Computed values

[EAM (force field)] trigonal Al10 Mo1 W1 [P312, No. 149]: c44 = 14.71 GPa
[DFT-PBE] Ag3Sn [Pmmn], on the lattice of Cu3Sn: mean density of states in a window of roughly ±0.2 eV centred on EF = 0.234 states/eV per atom
[vdW-DF2] monoclinic Ni2 Pt1 Ru1 Si4 [Pm, No. 6]: ΔHf = -0.3 eV/atom
[PET-OMat-S+D3(BJ) (machine-learned potential)] trigonal Ga1 In1 P2 [P3m1, No. 156], uniaxially strained by +1.6% along [0001]: mean atomic volume = 23 A^3/atom
[DFT-PBE] Y2PtZn [P4/mmm]: lattice parameter a = 3.554 angstrom, c = 7.021 angstrom, density ρ = 8.209 g/cm^3, mean NN distance = 3.044 angstrom, shortest Zn nearest-neighbour distance = 3.109 angstrom, maximum first-shell bond length around zinc = 3.109 angstrom
[DFT-PBE] trigonal As4 Ba1 Mg4 Sr1 [P-3m1, No. 164]: ΔHf = -1.0 eV/atom
[LDA (VWN)] NaBiS2 [I41/amd] (remark: doubtful: it includes the strain energy of another functional's geometry): relative total energy (R-3m phase taken as zero) = 16.26 meV per atom
[PET-MAD-S 1.6 (machine-learned potential)] monoclinic Ag1 Al1 [C2/m, No. 12], +1% (100) biaxial strain: mean atomic volume = 17 A^3/atom [measured: unstrained Ag1 Al1 (R-3m): volume 17.18 Å³/atom (diffraction)]
[DFT-PBEsol] tetragonal As1 N4 Sn2 Tl1 [I-4, No. 82], pressure: 4 GPa: mean atomic volume = 15 A^3/atom
[SevenNet-0 (machine-learned potential)] tetragonal F2 S2 Yb1 Zr1 [P4mm, No. 99]: incompressibility = 109 GPa
[DFT-PBEsol] 2H-copper indium oxide, -3.6% (0001) biaxial strain (remark: without LO-TO splitting): maximum zone-center phonon frequency (no LO-TO splitting) = 722 cm⁻¹ [measured: unstrained CuInO2 (3-layer polytype, R-3m): highest zone-centre phonon 678 cm⁻¹ (powder, Raman)]
[DFT-PBEsol] HfV3Se8 [P1]: net magnetic moment μ = 0.3 μB per atom